Simulation summary

formula  symmetry  case  lab value  functional  remark  result
cubic LaO (lanthanum monoxide)  Fm-3m  (110)-oriented surface, 5.4 Å film  -  PBEsol  -  mean nearest-neighbour distance 2.464 Å; film thickness (nucleus to nucleus) 3.476 Å; shortest nearest-neighbor distance 2.426 Å
rhombohedral MgS2(11-20) surface  R-3m  21.9 Å film  -  PBEsol  -  VBM depth below vacuum 5.10 eV
CsCl-type CdSr  -  Ca-for-Sr substitution, 1 in 16  -  optB88-vdW  doubtful: it includes the strain energy of another functional's geometry  ΔE_sub 0.05 eV
triclinic B4Li7NaO10  P1  -  -  PBE  -  E_form -2.26 eV atom⁻¹
monoclinic CoIr  C2/m  -  -  PBEsol  without LO-TO splitting  ω_max(Γ) 253 1/cm
monoclinic GeRu2Si  P2_1  neutral interstitial C atom, 32-atom cell  -  PBE  -  maximum atomic displacement in the host lattice 0.428 Å
rhombohedral Al5As4P  R3m  neutral interstitial P, 30-atom cell  -  HSEsol  -  computed energy gap between occupied and unoccupied states 0.000 eV
trigonal MoN2Ta(11-20) surface  P3m1  7.7 Å film  -  PBE  doubtful: it includes the strain energy of another functional's geometry  E_surf 1.19 J/m^2
monoclinic As3Ga4P(010) surface  Cm  10.1 Å film  -  PBEsol  -  electron affinity χ 4.31 eV
AlGaAs2  P4/mmm  Zn substituting for Al, 1 in 8  -  PBE  -  density of states within about 0.4 eV of the Fermi energy 0.496 states/eV per atom
InAlGaN3  Cm  -  -  PBE  -  mean atomic volume 12.7 Å^3/atom
CdZn4S5  R3m  (11-20) surface, 7.7 Å film  -  PBEsol  -  electron affinity χ 3.80 eV
NaCl-type rubidium bromide(110) surface  -  14.5 Å film  -  HSE06  -  VBM depth below vacuum 6.25 eV
willemite-II silicon nitride  I-43d  O-for-N substitution, 1 in 16  -  PBEsol  doubtful: it includes the strain energy of another functional's geometry  ΔE_sub 0.79 eV
cubic Pb4SSe3  Pm-3m  -  -  MACE-MPA-0 (machine-learned potential)  doubtful: the cell and its end members may not have kept one structure  E_mix (ref. PbS and PbSe, both Fm-3m) 4.735 meV atom⁻¹
monoclinic Bi4GaInSb2Te12  Pm  -  -  PBE+D3(BJ)  -  mean nearest-neighbour (NN) distance of indium for a coordination number of 6 3.012 Å; mean nearest-neighbour (NN) distance of gallium for a coordination number of 6 2.939 Å
ZrGeHf4O12  I222  -  -  optB88-vdW  -  electron band mass 0.61 m_e
Ni  Fm-3m  (001) surface, 3.5 Å film  Ni (Fm-3m): mean surface energy 1.94 J/m² (at melting point, in vacuum, zero creep)  LDA  doubtful: it includes the strain energy of another functional's geometry  E_surf 2.89 J/m^2
monoclinic Cd2HgS6Zn3  Pm  -  -  MACE-MPA-0+D3(BJ) (machine-learned potential)  -  mean atomic volume 22.3 Å^3/atom
tetragonal Co2RhTa  P4/mmm  neutral Rh-site vacancy, 32-atom cell, from the pure elements  -  PBEsol  -  formation energy 2.91 eV
WMoSi4  P4/mmm  (101) surface, 8.9 Å film  -  PET-MAD-S 1.6 (machine-learned potential)  -  E_surf 2.37 J/m^2
trigonal Pd2Rh(0001) surface  P-3m1  20.2 Å film  -  r2SCAN  -  density of states within about 0.2 eV of the Fermi energy 1.934 states/eV per atom
monoclinic AgAl5Cu4(010) surface  Cm  6.1 Å film  -  PBEsol+D3(BJ)  -  density of states within about 0.2 eV of the Fermi energy 0.301 states/eV per atom
orthorhombic FeOCl (ferric oxychloride)  Pmmn  2D form, 2 layers  -  optB88-vdW  not the ground state  work function φ 6.66 eV
tetragonal AgInTe2 (silver indium telluride)  P-4m2  -  AgInTe2 (I-42d): band gap 1.04 eV  PBEsol  -  computed band gap 0.00 eV
1T-PtSSe  -  2D form, 2 layers  -  rev-vdW-DF2  doubtful  VBM depth below vacuum 5.90 eV
hexagonal AlCoSbZr6  P-62m  -  -  r2SCAN  -  density of states within about 0.4 eV of the Fermi energy 0.832 states/eV per atom
hexagonal O8Sn3Zn2  P6_3mc  neutral Zn-site vacancy (4-fold site), 26-atom cell, from the pure elements  -  r2SCAN  -  formation energy 6.10 eV
rhombohedral Al2B3N5  R3m  -  -  PBE  -  computed widest gap in the density of states around EF 2.653 eV; computed energy gap between occupied and unoccupied states 2.653 eV
NbWMo2S8  P3m1  neutral W-on-Mo antisite (site 2 of 2), 36-atom cell  -  PBE+D3(BJ)  doubtful  density of states within about 0.4 eV of the Fermi energy 0.187 states/eV per atom
cubic CaO6SrTi2  Fm-3m  -  -  PBEsol  -  crystal density 4.573 g/cm3; mean nearest-neighbour distance 2.096 Å; unit-cell parameter a 7.742 Å; mean nearest-neighbour (NN) distance of strontium for a coordination number of 12 2.737 Å; mean nearest-neighbour (NN) distance of calcium for a coordination number of 12 2.737 Å
3C-silicon carbide(110) surface  -  9.3 Å film, hydrogen-capped  -  PBE  -  electron affinity χ 3.05 eV